HP-RbB3O5 by r2SCAN meta-GGA => volume 10.8 Å³ per atom [lab value: RbB3O5 (P212121): volume 12.75 Å³/atom (diffraction)]
Ba2Cu (space group I4/mmm) by r²SCAN+rVV10 => absorption of a small sphere in water (400 to 700 nm) 32 μm²/μm³, absorption of a small sphere in water (700 to 1350 nm) 7.1 μm²/μm³
PdGaSi (space group F-43m) by r2SCAN meta-GGA => states at the Fermi level 0.28 per eV per atom
monoclinic Al2CdBr8 (space group C2/m) by r²SCAN+rVV10 => volume 31.4 Å³ per atom